Al2CuCoRh2Ti2 in P-4m2
functional: PBEsol+SOC
calculated E_gap: 0.0 eV

SnTiAgS4 in Imma, under uniaxial strain of +1% in the [001] direction
functional: r2SCAN meta-GGA
calculated E_gap: 0.0 eV

Zn3Cu2AuHf3 in P-62m
functional: WC
calculated E_gap: 0.0 eV

Cu2Sn2Te3 in P21/c, at 1 GPa
functional: HSE06 hybrid DFT
calculated E_gap: 0.0 eV

C24H15PF6O8S8 in P-1
functional: HSE06+D3(BJ)
calculated E_gap: 0.3 eV

C5H10CdN4O4S2 in P212121, at 6 GPa
functional: DSH
calculated E_gap: 6.6 eV

Zn2MgO3 in P3m1
functional: HISS
calculated E_gap: 3.9 eV
experiment: Zn2MgO3 (alloy, P63mc): band gap 3.99 eV (film, optical transmission)

C6H12N2O4 in P-1, at p = 2 GPa
functional: LC-ωPBE
calculated E_gap: 10.4 eV

Pt5Cr in Pm, under uniaxial strain of -1.2% in the [010] direction
functional: HSE06 hybrid DFT
calculated E_gap: 0.0 eV

C20H12N4S4 in C2/c
functional: DD-RSH-CAM
calculated E_gap: 2.5 eV

Mn2GeSe4 in I-42m, -2.4% uniaxial strain along [001]
functional: r2SCAN meta-GGA
remark: doubtful: it relaxed to a cell whose proportions differ from the given one's by over 8%
calculated E_gap: 1.6 eV

PbSrPCl in Pmm2
functional: evGW0@r2SCAN
calculated E_gap: 1.5 eV